DFT (LDA) gives In3Ga2P4Sb in Cm (+2.25% shear strain between [100] and [010]) a computed band-gap energy of 0.2 eV.
DFT (LDA) predicts that cubic AlLiCs2Cl6 in Fm-3m, No. 225 ((111) biaxial strain, ε = +0.75%) has a computed band-gap energy of 3.7 eV.
In the lab, unstrained InAs0.4Sb0.6 (alloy, F-43m) shows an optical gap of 0.1 eV (298 K, approximate composition of gap minimum; may be raised by Moss-Burstein shift, optical absorption). DFT-PBEsol predicts that orthorhombic ordered InAs0.4Sb0.6 in Imm2, No. 44 ((001) biaxial strain, ε = -3%) has a computed band-gap energy of 0.0 eV.
OFR2 gives cubic RuNbP in F-43m, No. 216 a computed band-gap energy of 0.4 eV.
In experiments on Li2O (Fm-3m), the optical gap is 6.6 eV (optical absorption). ωB97X gives tetragonal lithium oxide (Li2O) in P42/mnm, No. 136 a computed band-gap energy of 10.0 eV.
DFT-PBEsol gives cubic ZrSr6O8 in Fm-3m, No. 225 (ε_[111] = +3%, uniaxial) a computed band-gap energy of 3.7 eV.
When unstrained AgF (phase not stated) is measured, the band gap is 2.8 eV (single crystal, indirect). MS-B86bl gives AgF in P63/mmc (-2.4% biaxial strain in the (0001) plane) (remark: doubtful: the gap is so narrow that the bands may be crossed or inverted) a computed band-gap energy of 0.0 eV.
DFT-HSE06 gives hexagonal ZnSi3 in P-6m2, No. 187 a computed band-gap energy of 0.0 eV.
DFT-HSE06 predicts that tetragonal AgPd3Hf2 in P4mm, No. 99 (ε_[001] = +0.5%, uniaxial) has a computed band-gap energy of 0.0 eV.
DFT-PBEsol gives 2H-germanium ((11-20) biaxial strain, ε∥ = +2.4%, ε⊥ = 0) a computed band-gap energy of 0.0 eV.
DFT-HSE06 gives trigonal TiVSiC3 in P3m1, No. 156 (strained +2.4% in shear between [11-20] and [1-100]) a computed band-gap energy of 0.0 eV.
DFT-HSE06 predicts that trigonal Pt3Ti3Ge2Si in P3m1, No. 156 has a computed band-gap energy of 1.7 eV.